Calculated properties

| Compound | Space group | Case | expt. | Functional | Remark | Result |
|---|---|---|---|---|---|---|
| (100) Zr2TeI2 surface | Cm | - | - | r2SCAN+rVV10 | - | surface formation energy 0.1 J/m² |
| Pd4Ag4Au | I4/mmm | - | - | r2SCAN | - | ΔHf -0.1 eV per atom |
| Cu2HgSnTe2Se2 | C2 | - | - | r2SCAN+rVV10 | - | theoretical density 6.63 g/cc; energy above the convex hull of competing phases 23 meV atom⁻¹; cohesive energy 3.09 eV per atom |
| RbTi2N3 | P-3m1 | - | - | r2SCAN | - | total magnetic moment per atom 0.0 μB/atom |
| CaTe2 | Pnnm | - | - | r2SCAN+rVV10 | - | weighted surface energy of the Wulff shape 0.43 J/m²; dominant facet family's share of the equilibrium crystal shape (ECS) area 46 %; flatness of the crystal's equilibrium form 1.09; equilibrium crystal shape (ECS) elongation 1.12; particle sphericity from the Wulff construction 0.92; formation energy E_f of 5 nm NPs -1.028 eV per atom |
| AgNb2O6 | Pbcn | - | - | r2SCAN | - | V/N 12 Å³/atom |
| PrNiAs2 | P4/nmm | - | - | PBEsol | - | bulk modulus B 99 GPa |
| Ti5ZnSb3 | P6_3/mcm | - | - | r2SCAN+rVV10 | - | calculated band-gap energy 0.0 eV |
| Ti6N7 | P-3m1 | (0001) surface | - | r2SCAN | on (0001), O next to Ti, H to N | H2O dissociated-state energy with the fragments next to each other (r2SCAN meta-GGA) -1.12 eV |
| Co2Zn | Cmcm | - | - | r2SCAN | - | V/N 11 Å³/atom |
| LiCuMgSiSe4 | I-4 | - | - | r2SCAN+rVV10 | with most of the surface rearranged | weighted surface energy of the Wulff shape 0.60 J/m²; dominant facet family's share of the equilibrium crystal shape (ECS) area 34 %; flatness of the crystal's equilibrium form 1.24; equilibrium crystal shape (ECS) elongation 1; particle sphericity from the Wulff construction 0.94; formation energy E_f of 5 nm NPs -0.761 eV per atom |
| Ba2MoO5 | Pnma | - | - | r2SCAN | - | total magnetic moment per atom 0.0 μB/atom |
| Ti2TaCN2 | I4/mmm | compare: mixture | - | BEEF-vdW against the same mixture relaxed again | - | formation energy from competing phases (BEEF-vdW) 39 meV atom⁻¹ |
| Sr3Bi2Al2O3 | R32 | - | - | r2SCANh | - | ΔHf -2.2 eV per atom |
| K3TlSnO2F4 | Aea2 | - | - | r2SCAN+rVV10 | - | theoretical density 4.75 g/cc; energy above the convex hull of competing phases 68 meV atom⁻¹; cohesive energy 4.05 eV per atom |
| WPd2 | I4/mmm | - | - | linear response in LDA | - | largest Stoner product 0.72 |
| CsBa24O24 | Cmmm | - | - | r2SCAN+rVV10 | - | V/N 26 Å³/atom |
| LiTaS2 | R3m | - | - | HSE06+D3 | - | calculated band-gap energy 1.2 eV |
| Ca4Bi6O13 | Amm2 | - | - | the study of doping limits (r2SCAN, against HSE06's band edges) | - | n-type doping limit below the conduction band minimum 0.61 eV; p-type pinning energy relative to the VBM 0.93 eV |
| La4Ti3O12 | R-3 | - | - | HSE06 | - | ΔHf -3.5 eV per atom |
| SrCN2 | R-3c | non-spin-polarized | SrCN2 (R-3m): volume = 17.12 Å³/atom (293 K, diffraction) | r2SCAN | - | V/N 17 Å³/atom |
| (2-1-11) YAl3C3 surface | P-31m | - | - | r2SCAN | - | surface formation energy 1.4 J/m² |
| Cs3Sn2Cl7 | I4/mmm | - | - | r2SCAN+rVV10 | - | total magnetic moment per atom 0.0 μB/atom |
| Pb4Rh6O19 | I23 | (100) surface, slab: large | - | RPBE | relaxed again to a volume 9% larger than its try's | OH adsorption energy (RPBE) 1.10 eV |